Q: What does HSEsol give for hexagonal LaHSe (P6₃/mmc, hexagonal)?
A: The volume is 19.0 Å³ per atom.

Task: estimate the r2SCAN+rVV10 result for triclinic PtLa₆I₁₀ (P1̄, triclinic).
Answer: volume 41.7 Å³ per atom

Q: What does r2SCAN give for monoclinic IrSnNa₃O₅ (C2/m, monoclinic)?
A: The volume is 11.6 Å³ per atom.

Q: What does r2SCAN+rVV10 give for hexagonal Al₃YC₃ (P6₃/mmc, hexagonal)?
A: The volume is 12.4 Å³ per atom.

Q: What does PBE give for orthorhombic Be₅Ca₄B₂N₈ (Cmm2, orthorhombic) (treated as non-magnetic)?
A: The volume is 10.9 Å³ per atom.

Q: What does optB86b-vdW give for monoclinic Bi₄TeSe₅ (Pm, monoclinic)?
A: The volume is 29.9 Å³ per atom.

Q: What does r2SCAN give for tetragonal Ga₂Co₂Pa (I4/mmm, tetragonal)?
A: The volume is 16.0 Å³ per atom.

Q: What does r2SCAN give for orthorhombic NiYSi (Pnma, orthorhombic)?
A: The volume is 17.0 Å³ per atom.

Q: What does r2SCAN give for orthorhombic Ti₂KH₇ (Amm2, orthorhombic)?
A: The volume is 11.6 Å³ per atom.

Q: What does r2SCAN+U give for tetragonal VOHBr (I4₁md, tetragonal)?
A: The volume is 15.4 Å³ per atom.

Task: estimate the r2SCAN result for cubic WPr₂N₄ (Fd3̄m, cubic).
Answer: volume 16.0 Å³ per atom

Experimentally, LiH2PO4 (Pna21) has a volume of 10.29 Å³/atom (diffraction).
Q: What does r2SCAN+D4 give for triclinic LiH₂PO₄ (P1, triclinic)?
A: The volume is 9.5 Å³ per atom.

Task: estimate the r2SCAN result for orthorhombic ScYSi₃ (Pmma, orthorhombic).
Answer: volume 18.9 Å³ per atom

Task: estimate the PBE result for monoclinic TiLuRbO₄ (P2₁/m, monoclinic).
Answer: volume 14.5 Å³ per atom

Task: estimate the HSEsol result for tetragonal ZnLiRbS₂ (I4̄m2, tetragonal).
Answer: volume 21.0 Å³ per atom

Q: What does r2SCAN give for tetragonal AlMn (P4/mmm, tetragonal) (treated as non-magnetic)?
A: The volume is 12.1 Å³ per atom.